Computed values

1. monoclinic Na2CN2 (No. 12): hybrid DFT (HSE06) calculated least direct gap 4.87 eV
2. HoRuGa3 (Pm-3m), (210) surface: DFT-PBEsol surface energy 1.68 J/m2
3. SrZrO3 (Cmcm), (001) surface: r2SCAN+rVV10 (remark: from the mean of two faces 1.5 eV apart; about 1.3 eV more on a face of like energy; the crystal distorts in a learned potential) semilocal electron affinity 1.02 eV, semilocal ionisation energy 5.12 eV
4. tetragonal TaZrN (No. 129), point defect Vac_N⁰: r2SCAN with the RPA's correction energy of a vacancy of N with the RPA's correction 3.56 eV
5. monoclinic SnNaF5 (No. 15): DFT (r2SCAN) density 3.65 g/cm³, cohesive energy 4.07 eV/atom
6. rhombohedral Al2Mo3Nb3(10-10) (No. 155): DFT (r2SCAN) work function 4.11 eV
7. orthorhombic GaSrAs(101) (No. 62): RPBE adsorption energy of H by RPBE -0.02 eV
8. orthorhombic RhNiSr2 (No. 38): DFT (r2SCAN) bulk modulus 44 GPa
9. rhombohedral CaHfB2O6 (No. 148): DFT (LDA) volume 10.8 Å³/atom
10. tetragonal In4AsTe3 (No. 139): DFT (r2SCAN) bulk modulus 51 GPa
11. triclinic FeNiLiO4 (No. 2): DFT (r2SCAN) net magnetic moment 0.00 μB/atom
12. tetragonal V2MgO4 (No. 88): r2SCAN+U energy of a vacancy of O in a face 5.40 eV
13. cubic ScGd3O6 (No. 206): DFT (r2SCAN) formation energy -3.72 eV/atom
14. monoclinic AuBiO2 (No. 15): DFT (r2SCAN) formation energy -0.76 eV/atom
15. monoclinic Nb3LiO8 (No. 14): hybrid DFT (HSE06) calculated least direct gap 4.69 eV; vs lab value: band gap 3.71 eV (powder, diffuse reflectance)
16. triclinic Hg8CoAs7P8 (No. 1): r2SCAN+rVV10 density 7.26 g/cm³, energy above competing phases 184 meV/atom, cohesive energy 2.43 eV/atom